First-principles data

beryllium hexaaluminate (space group P2_1/c) by HSE06+D3 → cell length a 8.850 angstrom, unit cell dimension b 13.706 angstrom, c 9.475 angstrom, unit-cell angle β 90.03 °
monoclinic thorium dicarbide by r2SCAN+rVV10, corrected for spin-orbit coupling → E_form -0.40 eV per atom; vs experiment: formation enthalpy -122.2 kJ/mol (monoclinic, 298 K)
β-MgMoO4 (space group C2/m) by PBE+D3 (remark: D3 may have made this false) → theoretical E_g^dir 3.71 eV; vs experiment: optical gap 4.97 eV (the energy at which the edge's Urbach tails converge, from 100 to 500 K, by optical absorption, on a single crystal)
lanthanum nickel boride LaNi12B6 (space group Cmc2_1) by revPBE → E_form -0.39 eV per atom
La5Si3 (space group I4/mcm) by PBE → magnetic moment 0.00 μB/atom
triniobium octabromide (space group R-3m) by vdW-DF-cx → E_form -0.97 eV per atom
B19 MoPt by r2SCAN → average volume per atom 15.1 Å3/atom
barium nickel fluoride (space group Cmc2_1) by r2SCAN → cell length a 4.162 angstrom, unit cell dimension b 14.416 angstrom, c 5.785 angstrom; vs experiment: a = 4.14 Å (on the paper's own axes)